## Mo2Nb2TaW6 (Cm)
TASK results
DOS within ~0.4 eV of E_F: 0.399 states/eV per atom

## ErGa4Ti2 (I4/mmm)
GGA-PBEsol results
remark: doubtful: the run may have ended in a false, metastable or unconverged electronic or spin state
ΔE_f: -0.51 eV atom⁻¹

## EuGeTc (Pnma)
PBE+U results
net magnetization: 2.28 μB per atom

## Al2CoPt (P1)
SevenNet-l3i5 (machine-learned potential) results
bulk modulus B: 173 GPa

## BY3 (R-3m)
r²SCAN results
ΔE_f: 0.07 eV atom⁻¹

## triuranium silicide (I4/mmm), initial space group C2/m
r²SCAN results
volume: 18.9 Å3/atom
experimental value: U3Si (Pm-3m): volume = 20.52 Å³/atom (diffraction)

## Zr2Mo2C3 (R-3m)
PBEsol+DMFT results
calculated band-gap energy: 0.00 eV

## CCr2N2Nb2 (Imm2)
r²SCAN results
DOS within ~0.2 eV of E_F: 0.326 states/eV per atom
spin polarization near E_F: -18.84 %
largest atomic spin magnetic moment: 2.446 μB

## Co2MoNiSi5 (Cm), -0.5% [001] uniaxial strain
MACE-MPA-0 (machine-learned potential) results
strain energy: 0.163 meV atom⁻¹
uniaxial tensile stress (negative in compression): -0.772 GPa

## C4H9Cl2F3O3PSSb (P2_1/c)
r2SCAN+D3(BJ) results
ΔE_f: -0.81 eV atom⁻¹

## PtFeP2 (P21/m)
PET-OMat-S (machine-learned potential) results
volume: 13.4 Å3/atom

## Bi2KNbO6 (R3)
HSE06+BSE results
electron–hole binding energy of the lowest direct excitonic state: 0.478 eV
first bright exciton energy E_X: 3.790 eV
energy at which optical absorption first reaches 10 per micrometre: 3.666 eV
reflectance at 589 nm: 19.53 %
real part of the complex refractive index at 589 nm: 2.584

## Pt2S5SeTi (Cm), -0.75% [100] uniaxial strain
PET-OMat-S+D3(BJ) (machine-learned potential) results
volume: 18.3 Å3/atom

## BiTe (P4/mmm)
GGA-PBEsol results
calculated band-gap energy: 0.00 eV

## BiLi (R-3m)
SevenNet-l3i5 (machine-learned potential) results
energy relative to the P4/mmm phase: 13.72 meV atom⁻¹

## Y4Pb5Ge (C2/m)
BEEF-vdW results
remark: doubtful: it includes the strain energy of another functional's geometry
ΔE_f: -0.35 eV atom⁻¹